MACE-MPA-0 (machine-learned potential) run on LiAgPtSn in F-43m finished: volume = 17.2 Å³ per atom
PET-OMat-S (machine-learned potential) run on titania in No. 180 finished: volume = 20.2 Å³ per atom [expt.: TiO2 (P42/mnm): volume = 10.39 Å³/atom (300 K, diffraction)]
rev-vdW-DF2 run on In2PBr in No. 187 finished: volume = 35.6 Å³ per atom
PBE+D3(BJ) run on hafnium diselenide in No. 164, at p = 2 GPa finished: volume = 23.0 Å³ per atom
PBE run on Hf2NiCu in Amm2, -1% biaxial strain in the (001) plane finished: volume = 16.6 Å³ per atom
PBE run on ordered InP0.8As0.2 in No. 82, at p = 4 GPa finished: volume = 25.3 Å³ per atom
PBEsol run on LiMnRhO4 in No. 74, under uniaxial strain of -1% in the [100] direction finished: volume = 10.1 Å³ per atom
PBE run on ordered GaP0.25As0.75 in No. 38 finished: volume = 23.0 Å³ per atom
PBEsol run on CoNiSi4 in No. 166 finished: volume = 12.6 Å³ per atom
PBE run on NdCo6Si5Sb in No. 187 finished: volume = 13.4 Å³ per atom
r2SCAN run on rock-salt NbC in Fm-3m finished: volume = 11.3 Å³ per atom [expt.: volume = 11.16 Å³/atom (diffraction)]
MACE-MPA-0 (machine-learned potential) run on Zr2TiNbC2Si2 in Pmm2, -0.8% biaxial strain in the (010) plane finished: volume = 15.1 Å³ per atom